Formula  Symmetry  Method  Remark  Magnetic moment [μB per atom]  lab value
triclinic GeBPO6  P1, #1  HSE  -  0.00  -
rhombohedral Sr2FeHfO6  R-3, #148  r2SCAN+U  -  0.40  -
rhombohedral CrCl3  R-3  r²SCAN  the magnetic order is undecided  0.75  saturation moment per atom = 0.72 μB (in a saturating field, magnetometry)
Lu4B2O9  P21/c  HSE  -  0.00  -
hexagonal thorium monotelluride  P63/mmc, #194  r²SCAN  -  0.00  -
rhombohedral Cs3TlF6  R-3c, #167  r²SCAN  -  0.00  -
tetragonal ThPtP  I41md, #109  r²SCAN  -  0.00  -
monoclinic Pb3W2Tc2O13  Cm, #8  r2SCAN+U  -  0.00  -